Simulation summary

According to r2SCAN, Rb2Li2ZnCdSe4 in C222 (on the lattice of Rb2Li2MgZnSe4) has a static k value of 9.
According to PBEsol, HfBa6O8 in Fm-3m, no. 225 (P = 1 GPa) has a static k value of 25.
According to PBEsol, RhAlF6 in R-3, no. 148 has a static k value of 5.
According to PBEsol, Na2FrAsS4 in I-42m, no. 121 ((100) in-plane biaxial strain of +1.5%) has a static k value of 8.
According to r2SCAN, Zn2Si2PAs3 in C2, no. 5 ((001) in-plane biaxial strain of +1%) has a static k value of 12.
At the r2SCAN level, C in Fd-3m, no. 227 ((110)-plane biaxial strain: +3%, cell clamped out of plane) shows a static k value of 6. In the lab, unstrained C (cubic, Fd-3m) shows a static permittivity of 5.7.
According to PBEsol, SnCuLa3Se7 in P63, no. 173 ((0001) in-plane biaxial strain of +1.2%) has a static k value of 18.
According to PBEsol, reidite (ZrSiO4) in I41/a (at 15 GPa) has a static k value of 15. When ZrSiO4 (zircon, I41/amd) at ambient pressure is measured, the static permittivity is 12 (ceramic, approximate value).
According to PBEsol, LuSe2 in C2/m, no. 12 has a static k value of 14.
According to r2SCAN+D3(BJ), BeCsBrCl2 in Cc, no. 9 has a static k value of 5.
According to r2SCAN+D3(BJ), PtLi2O3 in C2/m, no. 12 (P = 15 GPa) has a static k value of 11.
According to PBEsol, Al2BeTe3Se in P1, no. 1 (-3% [100] uniaxial strain) has a static k value of 10.
According to r2SCAN, Ga2Al2SiO8 in C2/m, no. 12 has a static k value of 9.
At the r2SCAN level, CsBrF2 in R-3m shows a static k value of 7.
At the PBEsol+D4 level, K2Li4PSb in Pmm2 (remark: doubtful) shows a static k value of 11.
At the r2SCAN level, CsHO in Cmc21, no. 36 shows a static k value of 12.
At the r2SCAN level, Zn2KBO3Br2 in R32, no. 155 shows a static k value of 5.
At the r2SCAN level, MgKRbGeO4 in I-4, no. 82 shows a static k value of 10.
According to r2SCAN, ZrLi4S4 in I-42m, no. 121 has a static k value of 7.
According to PBEsol, NbCs3O2S2 in Imm2, no. 44 has a static k value of 7.
According to PBEsol, post-perovskite MgGeO3 in Cmcm has a static k value of 21. Experimentally, MgGeO3 (Pbca) has a static permittivity of 6.8 (polycrystal, microwave dielectric measurement).
At the PBEsol level, LiNbO3-type SnZnO3 (+4.5% strain along the [1-100] axis, no transverse cell relaxation) (remark: doubtful) shows a static k value of 20.
According to r2SCAN, Nb2InLuO8 in Cm, no. 8 has a static k value of 25.
According to PBEsol, GaIrTiMg in F-43m, no. 216 (remark: doubtful) has a static k value of 37.